{"compound": "GeSiO3", "space_group": "P2/c, #13", "method": "SCAN+rVV10", "remark": "doubtful: the cell isn't fully relaxed", "mean electron effective mass [electron masses]": 1.47}
{"compound": "Ti3Pd4Si4", "space_group": "Immm, #71", "method": "DFT-r2SCAN", "volume [Å³ per atom]": 15.0}
{"compound": "Ca5Au4Ga", "space_group": "P4/mmm, #123", "method": "SevenNet-0 (machine-learned potential)", "shear modulus (Hill average) [GPa]": 16.58, "Young's modulus (Hill average) [GPa]": 44.46, "elastic constant C11 [GPa]": 65.81, "elastic constant C12 [GPa]": 36.43, "elastic constant C13 [GPa]": 37.28, "elastic constant C33 [GPa]": 65.33}
{"compound": "CaMgGe", "space_group": "P-62m, #189", "system": "under uniaxial strain of +1.6% in the [0001] direction", "method": "SOGGA11", "median energy of the optical transitions [eV]": 2.222, "energy relative to the unstrained cell [meV/atom]": 1.249, "uniaxial stress, positive in tension [GPa]": 1.248}
{"compound": "SiSe2", "space_group": "I-42d, #122", "measured": "SiSe2 (Ibam): density = 3.65 g/cm³", "method": "rev-vdW-DF2", "lattice constant a [Å]": 5.743, "lattice constant c [Å]": 9.297, "density [g/cm³]": 4.030, "mean distance to the nearest neighbour [Å]": 2.310, "shortest distance from Si to another atom [Å]": 2.310}
{"compound": "RuCu2O2F4", "space_group": "C2/m, #12", "method": "LDA+U", "mean electron effective mass [electron masses]": 1.33}
{"compound": "Cs2TiClBr5", "space_group": "I4mm, #107", "method": "DFT-PBEsol", "lowest optical phonon at the zone centre (negative if imaginary) [cm⁻¹]": 34.81}
{"compound": "La2Lu2SiGeO", "space_group": "Cmmm, #65", "method": "HISS", "calculated band gap [eV]": 0.00}
{"compound": "C3H5I5NNb", "space_group": "Pna2_1, #33", "method": "HSE06+D3(BJ)", "calculated band gap [eV]": 1.60}
{"compound": "C14H10N4O4", "space_group": "P-1", "system": "-1.6% uniaxial strain along [100]", "measured": "unstrained C14H10N4O4 (P-1): volume = 10.53 Å³/atom (298 K, diffraction)", "method": "rVV10", "volume [Å³ per atom]": 10.1}
{"compound": "Hf5Pt4Au", "space_group": "P4/mmm", "method": "DFT-PBEsol", "remark": "without LO-TO splitting", "highest zone-center phonon frequency [cm⁻¹]": 152}
{"compound": "V6AlSn", "space_group": "P-3, #147", "method": "DFT-r2SCAN", "volume [Å³ per atom]": 14.4}